First-principles data

[r2SCAN meta-GGA] LiSbZn2 (Fm-3m): density = 5.63 g/cm³, energy above competing phases = 355 meV/atom, cohesive energy = 1.75 eV/atom, states at Fermi level = 0.22 per eV per atom
[r2SCAN meta-GGA] LaSiZn3 (I4mm): formation energy = -0.5 eV/atom
[HSE06 hybrid DFT] AcCrS3 (Pnma): largest atomic moment = 2.74 μB, magnetisation = 0.00 T, lead of parallel spins over the best other order = -41 meV per magnetic atom
[r2SCAN+rVV10] Bi5Te7Y6(061) (C222): work function = 4.2 eV
[r2SCAN+rVV10] Cu2GeMgTe4(001) (I-42m): ionization energy = 4.9 eV
[r2SCAN meta-GGA] Br2Sr2Te5 (Cmcm): width of the clear window above the lowest plasmon = 0.00 eV, width of the hyperbolic range of photon energy = 3.28 eV, chroma C* = 5, lightness L* = 86, redness a* = -2, yellowness b* = 4
[r2SCAN meta-GGA] Ag2Ba(10-11) (P6/mmm): work function = 2.8 eV
[Eliashberg theory (on r2SCAN's linear response, with PBEsol's spin-orbit correction)] LiPdSb (P63/mmc): coherence length without defects in r2SCAN, with any correction for spin-orbit coupling = 213 nm, product of λ and the phonons' mean square energy in r2SCAN, with any correction for spin-orbit coupling = 99 meV², logarithmic mean energy of the phonons that couple = 7.4 meV
[HSE06 hybrid DFT] Bi(CO3)F (Amm2): calculated least direct gap = 5.79 eV
[Meep, on r2SCAN with the gap of HSE06] HgGe5Si2SbAs (P3m1): wire-grid extinction ratio at 365 nm = 46.4 dB, wire-grid transmittance at 365 nm = 57 %
[r2SCAN meta-GGA] Co2FeSi6(10-12) (P-3m1): surface energy = 1.8 J/m2
[r2SCAN+rVV10] LiAlSi3As4 (Pmc21): net magnetic moment = 0.0 μB/atom
[HSE06 hybrid DFT] AgP2 (P21/c): calculated least direct gap = 1.35 eV
[r2SCAN meta-GGA] Ag4AlBa(11-20) (P-6m2): work function = 3.5 eV
[HSE06 hybrid DFT] GeHfTe4 (Cmc21): calculated band gap = 0.7 eV; vs measured: optical gap = 0.6 eV (assuming an indirect gap, at room temperature, from a Tauc plot of absorption)
[r2SCAN meta-GGA] BiPb2 (P-3m1): net magnetic moment = 0.0 μB/atom